Calculated properties

1. Zn$_{2}$GeVAs$_{4}$ (No. 121), on the lattice of Zn2GeSiAs4: hybrid DFT (HSE06) maximum atom-resolved spin moment 1.288 μB
2. WRh$_{2}$MnO$_{8}$ (No. 65), -3.6% biaxial strain in the (100) plane, other dimensions held: hybrid DFT (HSE06) maximum atom-resolved spin moment 2.883 μB
3. CoMg$_{2}$As$_{2}$O$_{8}$ (No. 2): MN12-SX maximum atom-resolved spin moment 2.758 μB
4. VSnSe3Te (Cm): HSE06+D3(BJ) maximum atom-resolved spin moment 1.831 μB
5. H$_{4}$NiO$_{2}$I$_{2}$ (No. 53), at 2.5 GPa: r2SCAN+rVV10 maximum atom-resolved spin moment 1.513 μB, median photon energy of the optical transitions 7.131 eV
6. SnAl$_{2}$MnO$_{6}$ (No. 146): DFT-LDA maximum atom-resolved spin moment 4.759 μB
7. TiFeBiSrO$_{6}$ (No. 146): LDA+U (remark: not the ground state) maximum atom-resolved spin moment 4.085 μB
8. CrAgRb$_{2}$I$_{6}$ (No. 164), spins ferromagnetic: DFT (r2SCAN) maximum atom-resolved spin moment 3.222 μB
9. C$_{5}$H$_{13}$Cl$_{3}$N$_{2}$Mn (No. 4): HSE06+D3 maximum atom-resolved spin moment 4.511 μB
10. MnLaSbO$_{6}$ (No. 149), +2% biaxial strain in the (0001) plane: mBEEF maximum atom-resolved spin moment 2.826 μB
11. RhRbCs$_{3}$O$_{4}$ (No. 8), +5.4% shear strain between [010] and [100]: DFT (r2SCAN) maximum atom-resolved spin moment 1.625 μB, strain energy E$_{s}$ 2.391 meV/atom, τ 0.581 GPa
12. Ga$_{2}$MnBa$_{2}$O$_{6}$ (No. 166): r2SCAN+rVV10 maximum atom-resolved spin moment 2.961 μB
13. double perovskite RuLuBa$_{2}$O$_{6}$: DFT (PBEsol) maximum atom-resolved spin moment 1.830 μB; vs experimental value: ordered moment = 2.43 μB (for Ru, with the magnetic form factor of Zr⁺, at 5 K, by neutron diffraction, on a powder)
14. Ca2MnSbO6 (C2/m), +2.4% shear strain between [001] and [010]: DFT (PBEsol) (remark: not the ground state) maximum atom-resolved spin moment 3.253 μB, strain energy E$_{s}$ 1.717 meV/atom, τ 1.953 GPa
15. Co$_{2}$CdMg$_{2}$O$_{5}$ (No. 1): PBE+U maximum atom-resolved spin moment 2.690 μB
16. Mn2GeCl6 (C2/m), on the lattice of Mn2GeBr6: r2SCAN+rVV10 maximum atom-resolved spin moment 4.600 μB
17. In$_{2}$CoS$_{4}$ (No. 82): hybrid DFT (HSE06) maximum atom-resolved spin moment 2.478 μB
18. Cu$_{3}$Mn$_{3}$Se$_{8}$ (No. 166), spins up-up-down: DFT-LDA maximum atom-resolved spin moment 2.249 μB, ΔE vs. the calculation with initially parallel spins 37.40 meV per Mn atom
19. CuCoBa$_{2}$N (No. 123), on the lattice of Ba2CoAuN: hybrid DFT (HSE06) (remark: doubtful) maximum atom-resolved spin moment 0.048 μB
20. CrCsS$_{2}$O$_{8}$ (No. 147): PBEsol+U maximum atom-resolved spin moment 2.891 μB
21. SnCr$_{2}$NiO$_{6}$ (No. 146): DFT (r2SCAN) maximum atom-resolved spin moment 2.904 μB
22. NiCr$_{5}$Se$_{8}$ (No. 10): hybrid DFT (HSE06) (remark: doubtful) maximum atom-resolved spin moment 3.543 μB
23. MnGe3S4 (Pmmm): MS2 (remark: not the ground state) maximum atom-resolved spin moment 4.386 μB
24. TiGaCr$_{3}$Se$_{8}$ (No. 160), spins 120° order: DFT-LDA maximum atom-resolved spin moment 2.479 μB, energy relative to the ferromagnetically initialized state 23.37 meV per Cr atom